DFT results

1. costibite cobalt antimony sulfide: DFT (r2SCAN) (remark: without LO-TO splitting) highest Γ-point phonon frequency 347 cm^-1
2. BeHgZnSe3 in Imm2: DFT-PBEsol (remark: without LO-TO splitting) highest Γ-point phonon frequency 486 cm^-1
3. CsCdSb in #129, on the lattice of CsCdAs: DFT (r2SCAN) (remark: without LO-TO splitting) highest Γ-point phonon frequency 160 cm^-1
4. MgTa2Ti in #123: HISS+SOC (remark: without LO-TO splitting) highest Γ-point phonon frequency 272 cm^-1
5. InN in P-6m2: DFT-PBEsol (remark: without LO-TO splitting) highest Γ-point phonon frequency 296 cm^-1 [experimental value: InN (F-43m): highest zone-centre phonon 457 cm⁻¹ (film, Raman scattering)]
6. Ga3Al2N4P in #160, +0.5% biaxial strain in the (10-10) plane: DFT-PBEsol (remark: without LO-TO splitting) highest Γ-point phonon frequency 708 cm^-1
7. L12 PdCu3 in #221, at 3 GPa: PET-MAD-S 1.6 (machine-learned potential) (remark: without LO-TO splitting) highest Γ-point phonon frequency 250 cm^-1
8. cubic antiperovskite Ca3SnO, -4.5% uniaxial strain along [111]: DFT-PBEsol (remark: without LO-TO splitting) highest Γ-point phonon frequency 323 cm^-1
9. TiVCr4 in #216, on the lattice of TiTaCr4: DFT-PBEsol (remark: without LO-TO splitting) highest Γ-point phonon frequency 415 cm^-1
10. Co2HfSi2 in #139, +2% biaxial strain in the (110) plane: DFT-PBEsol (remark: without LO-TO splitting) highest Γ-point phonon frequency 498 cm^-1
11. MoTi in #221: DFT (LDA) (remark: without LO-TO splitting) highest Γ-point phonon frequency 253 cm^-1
12. Ga4AlAs3N2 in C2, at 8 GPa: PET-OMAD-S (machine-learned potential) (remark: without LO-TO splitting) highest Γ-point phonon frequency 654 cm^-1
13. Mg2LaZn2 in I4/mmm, -1% biaxial strain in the (110) plane: hybrid DFT (HSE06) (remark: without LO-TO splitting) highest Γ-point phonon frequency 267 cm^-1
14. theta-Al2Cu in #140: DFT (r2SCAN) (remark: without LO-TO splitting) highest Γ-point phonon frequency 333 cm^-1
15. NaAgIn2S2Te2 in #5: MACE-MPA-0+D3(BJ) (machine-learned potential) (remark: without LO-TO splitting) highest Γ-point phonon frequency 307 cm^-1
16. K2Na2OSe in #99, -0.8% biaxial strain in the (100) plane: DFT (r2SCAN) (remark: without LO-TO splitting) highest Γ-point phonon frequency 267 cm^-1
17. Al2TeSe4 in #87, -3% uniaxial strain along [110], other dimensions held: SOGGA (remark: without LO-TO splitting) highest Γ-point phonon frequency 404 cm^-1
18. Ba3B2Ti3O12 in P-62m, +0.8% biaxial strain in the (0001) plane: DFT (r2SCAN) (remark: without LO-TO splitting) highest Γ-point phonon frequency 1309 cm^-1
19. GaBP2 in #115, +1% uniaxial strain along [001]: DFT (r2SCAN) (remark: without LO-TO splitting) highest Γ-point phonon frequency 680 cm^-1
20. Bi4S3O4 in Amm2: DFT-PBEsol (remark: without LO-TO splitting) highest Γ-point phonon frequency 441 cm^-1
21. ZrSnSe2Te2 in P3m1, on the lattice of ZrTiSe2Te2: rVV10 (remark: without LO-TO splitting) highest Γ-point phonon frequency 238 cm^-1
22. Hf2Ti2O in #123, on the lattice of Hf2Zr2O: BEEF-vdW (remark: without LO-TO splitting) highest Γ-point phonon frequency 395 cm^-1
23. TiWS2Te2 in #187: rVV10 (remark: without LO-TO splitting) highest Γ-point phonon frequency 345 cm^-1
24. spinel silicon nitride, +3% biaxial strain in the (111) plane: AM05 (remark: without LO-TO splitting) highest Γ-point phonon frequency 896 cm^-1 [experimental value: unstrained Si3N4 (beta, P63/m): highest zone-centre phonon 1045 cm⁻¹ (ceramic, 300 K, micro-Raman)]
25. IrCu2Al4 in #65: DFT-PBEsol (remark: without LO-TO splitting) highest Γ-point phonon frequency 389 cm^-1
26. HfSnS2 in #166: hybrid DFT (HSE06) (remark: without LO-TO splitting) highest Γ-point phonon frequency 351 cm^-1
27. Mg2PbSiP4 in #82: PET-OMat-S (machine-learned potential) (remark: without LO-TO splitting) highest Γ-point phonon frequency 446 cm^-1
28. 1T-hafnium disulphide in #164: DFT (LDA) (remark: without LO-TO splitting) highest Γ-point phonon frequency 343 cm^-1 [experimental value: highest zone-centre phonon 337.4 cm⁻¹ (1T, single crystal, 300 K, Raman scattering)]
29. L12 TiPt3 in Pm-3m, -1% uniaxial strain along [111]: PET-OMat-S (machine-learned potential) (remark: without LO-TO splitting) highest Γ-point phonon frequency 173 cm^-1
30. GaAl3N4 in P3m1, +2.4% uniaxial strain along [0001]: DFT-PBEsol (remark: without LO-TO splitting) highest Γ-point phonon frequency 787 cm^-1
31. Ba4MgTe5 in #166: DFT-PBEsol (remark: without LO-TO splitting) highest Γ-point phonon frequency 198 cm^-1
32. PtIn2 in Fm-3m, +0.75% uniaxial strain along [110]: WC (remark: without LO-TO splitting) highest Γ-point phonon frequency 138 cm^-1